First-principles data

Within r²SCAN+rVV10, double perovskite Sr2LuBiO6 is found to have a magnetic moment per atom of 0.00 Bohr magnetons per atom.

NaTa3O8 in P2_1/c, #14 was studied in r²SCAN, where its minimum site-exchange energy of two unlike atoms equals 2.38 eV.

MnGe2Te4 in R-3m, #166 was studied in r²SCAN+rVV10, where its ρ equals 6.23 g/cm3, its decomposition energy (negative if stable) equals 6 meV atom⁻¹, its cohesive energy equals 3.29 eV/atom and its electronic DOS g(E_F) equals 0.32 per eV per atom.

The (100) surface of Nb6RhPd in Pm-3 was studied in the study of adsorption in HSE06 (starting from r²SCAN's structures), where its CO adsorption energy (HSE06) equals -2.986 eV.

Y2MnSi2 in C2/m, #12 was studied in r²SCAN, where its largest site-resolved magnetic moment equals 3.48 μB, its magnetization equals 0.00 T, its modulus of the electron spin polarization P(E_F) equals 0.00 % and its lowest energy among non-FM spin configurations, referenced to FM equals -147 meV per magnetic atom.

Within r²SCAN, a neutral niobium vacancy defect (Vac_Nb) in Mn2NbS6 in C2/m, #12 is found to have a change in net magnetic moment per vacancy of 1.44 μB.

Within r²SCAN, the (0 1 0) facet of NdMg5Ni in Cmcm, #63 (treated as non-magnetic) is found to have a vacuum work function of 3.22 eV.

Within an estimate of Ce³⁺'s light (r²SCAN+U ΔSCF and a learned potential's force constants, scaled to measurement), α-BaZr(PO4)2 is found to have an estimated Ce³⁺ 5d→4f emission energy of 4.09 eV.

BaCu2O2 in I4_1/amd, #141 was studied in derived from a search for surface states (r²SCAN), where its surface-to-bulk band gap ratio (semilocal DFT) equals 83 %.

Within r²SCAN+rVV10, the (2 1 1) facet of In3GaP4 in I-42m, #121 is found to have a specific surface energy of 1.02 J/m².

Y2SiSe in R-3m, #166 was studied in r²SCAN+rVV10, where its heat of formation equals -1.53 eV/atom.

Within HSE06, BaLu2O4 in Pnma is found to have a calculated band gap of 4.71 eV.

Within the study of a defect in DD-RSH-CAM (with r²SCAN's lattice and size correction), a lithium atom occupying a dysprosium lattice site (Li_Dy) in A-type dysprosia (remark: 4f levels left out) is found to have a DD-RSH-CAM donor ionization energy of 4.89 eV, an E_A − E_VBM of the defect (DD-RSH-CAM) of 2.28 eV and a min(E_T − E_V, E_C − E_T) for the deepest defect level in DD-RSH-CAM of 2.28 eV.

lithium tellurate in P4_122, #91 was studied in HSE06, where its magnetic moment per atom equals 0.00 Bohr magnetons per atom.

Within r²SCANh, copper(I) phosphate in P-3m1, #164 is found to have a calculated band gap of 1.71 eV.

Cu5Sn2Te7 in C2, #5 was studied in r²SCAN+rVV10, where its magnetic moment per atom equals 0.00 Bohr magnetons per atom.